Formula & Symmetry & Case & Method & Remark & Result & experiment \\
\hline
Sc2Si & Cmcm & on the lattice of Y2Si & DFT-PBEsol & - & DOS within ~0.2 eV of E$_F$ 0.849 states/eV per atom & - \\
K$_4$HClBr$_2$ & No. 10 & +2.25% biaxial strain parallel to (001), zero out-of-plane strain & DFT-r2SCAN & - & energy difference ΔE with respect to the unstrained lattice 3.421 meV/atom; half-trace of the in-plane stress tensor (compression negative) 0.725 GPa & - \\
Bi$_2$Cl$_2$I$_3$Br & No. 1 & - & DFT (LDA) & - & formation enthalpy -0.94 eV per atom & - \\
WSi2C3 & Imm2 & -0.75% uniaxial strain along [001] & DFT-r2SCAN & without LO-TO splitting & highest Γ-point phonon frequency 789 cm⁻¹ & - \\
CoPSe & No. 198 & - & DFT-HSE06 & - & calculated band gap 1.68 eV & - \\
VP & No. 62 & - & DFT-r2SCAN & - & DOS within ~0.2 eV of E$_F$ 0.444 states/eV per atom & - \\
Ir$_2$VNb & No. 123 & - & DFT-r2SCAN & - & a 2.819 angstrom; c lattice constant 7.409 angstrom; D$_{calc}$ 14.90 g/cm^3; nearest-neighbor distance averaged over all atoms 2.658 angstrom & - \\
Ag$_5$Au$_2$ & No. 12 & - & DFT-r2SCAN & - & average of the 12 shortest interatomic distances from the Au site 2.907 angstrom & - \\
Al$_2$MgB$_2$O$_7$ & No. 155 & - & DFT-r2SCAN & - & D$_{calc}$ 2.492 g/cm^3; nearest-neighbor distance averaged over all atoms 1.514 angstrom; a 4.643 angstrom; c lattice constant 22.68 angstrom; average of the 6 shortest interatomic distances from the Mg site 2.146 angstrom & - \\
PdNiAs & P-62m & - & DFT-PBEsol & - & DOS within ~0.2 eV of E$_F$ 0.654 states/eV per atom & - \\
beta-V$_2$O$_5$ & No. 11 & +2.4% strain applied along the [100] axis & HSE06+D3(BJ) & - & lowest zone-centre optic mode frequency (negative when imaginary) 89.33 cm⁻¹ & - \\
B2 PtAl & Pm-3m & - & MS-PBEl & - & calculated band gap 0.00 eV & PtAl (P213): band gap = 0 eV (a metal, no gap) \\